First-principles data

Task: estimate the r²SCAN result for Mg31Zn8RuO40 [Cmmm].
Answer: incompressibility 174 GPa

Task: estimate the HSE result for ZnInGaO4 [P2/m].
Answer: theoretical energy band gap 2.98 eV
As measured, ZnInGaO4 (R-3m) has a band gap of 3.5 eV (single crystal).

Q: What does r2SCAN+rVV10 give for the (201) surface of Cs2SiTe3 [C2/m] (remark: about 0.7 eV more on a face of like energy)?
A: The semilocal IP is 3.64 eV and the depth of the conduction band minimum below the vacuum level in semilocal DFT is 2.24 eV.

Task: estimate the GGA-PBEsol result for the (001) HfZn surface [Cmcm].
Answer: WF 4.08 eV

Task: estimate the HSEsol result for ordered Cs1.875Na0.125PdI2Cl4 [Imm2].
Answer: magnetic moment per atom 0.00 μ_B/atom

Task: estimate the r²SCAN result for the (111) Ti2RuOs surface [Fm-3m].
Answer: surface energy 3.18 J m-2

Task: estimate the r²SCAN result for the (331) surface of half-Heusler TaFeSb [F-43m] (no spin) (remark: may be polar).
Answer: surface energy 2.35 J m-2

Q: What does HSE give for Li18ScHf3Zr5N17 [P1]?
A: The theoretical fundamental gap including spin–orbit effects is 1.71 eV.

Q: What does r2SCAN+U give for WO3 (tungstic oxide) [Pnma]?
A: The mean atomic volume is 12.9 Å^3/atom.
When WO3 (P21/c) is measured, the volume is 13.22 Å³/atom (diffraction).

Q: What does r²SCAN give for Ta3Ga2N [P4132]?
A: The shear elastic modulus is 113 GPa and the Young modulus is 291 GPa.

Q: What does HSEsol give for Hf2N2Te [P42/mmc]?
A: The mean atomic volume is 18.7 Å^3/atom.

Task: estimate the r²SCAN result for Zr5Al2C3 [R-3m].
Answer: incompressibility 142 GPa